According to r2SCAN+U and HSE06, VMg$_{2}$O$_{3}$ (space group Immm) has a static k value of 9. According to r2SCAN, CsGaUO$_{10}$P$_{2}$ (space group P$\bar{1}$) has a static k value of 6. According to r2SCAN, MoBaN$_{3}$ (space group C2/m) has a static k value of 34. According to r2SCAN and HSE06, BaLaCuO4 (space group I4mm) has a static k value of 25. At the r2SCAN+U and HSE06 level, Ce$_{2}$LiHO$_{3}$ (space group Immm) shows a static k value of 34. According to r2SCAN and r2SCAN+rVV10, PdHg$_{2}$Rb$_{2}$Br$_{8}$ (space group C2/m) has a static k value of 9. At the r2SCAN+U and HSE06 level, Mn$_{3}$Zn$_{2}$O$_{8}$ (space group P6$_{3}$mc) shows a static k value of 14. At the r2SCAN level, MgAl2S4 (space group Pnma) shows a static k value of 10. At the r2SCAN level, Ga$_{2}$Ca$_{5}$As$_{6}$ (space group Pbam) shows a static k value of 18. According to r2SCAN+U and HSE06, SnCr$_{2}$TeO$_{8}$ (space group Cmmm) has a static k value of 10. According to r2SCAN, WNbSr$_{2}$N$_{5}$ (space group Cmc2$_{1}$) has a static k value of 23. According to r2SCAN, CuYS$_{2}$ (space group P2/m) has a static k value of 14. According to r2SCAN, ZnTeO$_{4}$ (space group Pbcn) has a static k value of 14. At the r2SCAN level, WZnN$_{2}$ (space group P6$_{3}$/mmc) shows a static k value of 30. According to r2SCAN+U and HSE06, NiSrF$_{4}$ (space group Cmc2$_{1}$) has a static k value of 10. According to r2SCAN, Tb$_{2}$Te$_{4}$O$_{11}$ (space group C2/c) has a static k value of 22. According to r2SCAN, SiPN$_{3}$ (space group Cc) has a static k value of 8. At the r2SCAN and HSE06 level, La5Gd3O12 (space group P1) shows a static k value of 16. According to r2SCAN and r2SCAN+rVV10, Ba$_{2}$GeSe$_{2}$S$_{2}$ (space group P2$_{1}$/m) has a static k value of 11. At the r2SCAN level, Zn$_{4}$B$_{6}$O$_{13}$ (space group I$\bar{4}$3m) shows a static k value of 7. Experimentally, it has a static permittivity of 6.8 (polycrystal, 293 K, impedance spectroscopy at 1 MHz). At the r2SCAN and r2SCAN+rVV10 level, AgLaTeSe (space group P2$_{1}$/c) shows a static k value of 22. According to r2SCAN and r2SCAN+rVV10, TiS$_{3}$ (space group P2$_{1}$/m) has a static k value of 14. According to r2SCAN and r2SCAN+rVV10, MgSr$_{2}$AsP (space group Cmc2$_{1}$) has a static k value of 14. According to r2SCAN and r2SCAN+rVV10, MoCu$_{2}$Se$_{4}$ (space group I$\bar{4}$2m) has a static k value of 9. According to r2SCAN, Sr2V2O7 (space group P-1) has a static k value of 14. According to r2SCAN+U and HSE06, Mo$_{2}$MgO$_{5}$ (space group Cmcm) has a static k value of 12. At the r2SCAN and r2SCAN+rVV10 level, BaSe (space group Pm-3m) shows a static k value of 24. Experiment gives BaSe (Fm-3m) a static permittivity of 10.7. According to r2SCAN, CaSiO3 (space group P21/m) has a static k value of 8. When CaSiO3 (wollastonite, P-1) is measured, the static permittivity is 6.17 (293 K). According to r2SCAN+U and HSE06, SnMnMgLaO$_{6}$ (space group Pc) has a static k value of 18. According to r2SCAN and HSE06, YRuO4 (space group P21/c) has a static k value of 31. According to r2SCAN+U and r2SCAN+U+rVV10, Mo$_{6}$NaCl$_{13}$ (space group P$\bar{1}$) has a static k value of 5. At the r2SCAN level, Sr3Ga2N4 (space group Pnna) shows a static k value of 22.